| Formula | Space group | System | Theory | Average volume per atom [A^3/atom] | observed |
|---|---|---|---|---|---|
| In<sub>2</sub>S<sub>3</sub> | R-3m | - | DFT-LDA | 23.2 | In2S3 (R-3c): volume = 21.83 Å³/atom (diffraction) |
| Be4Hg3S6Se | R3m | - | r2SCAN meta-GGA | 19.4 | - |
| Mo<sub>2</sub>VTi<sub>2</sub> | R-3m | at p = 6 GPa | r2SCAN meta-GGA | 14.9 | - |
| Pb5S2Se2Te | C2/m | - | HSE06 hybrid DFT | 29.3 | - |
| BiCu<sub>2</sub>Ca<sub>2</sub>Sb | P-4m2 | - | HSE06 hybrid DFT | 24.0 | - |
| CuBa<sub>2</sub>LiAs<sub>2</sub> | P-6m2 | - | DFT (PBEsol) | 25.3 | - |
| Ga7AlTeSe7 | P3m1 | - | rev-vdW-DF2 | 25.7 | - |
| Ga<sub>4</sub>In<sub>2</sub>TeS<sub>3</sub>Se<sub>2</sub> | Cm | - | HSE06+D3 | 26.4 | - |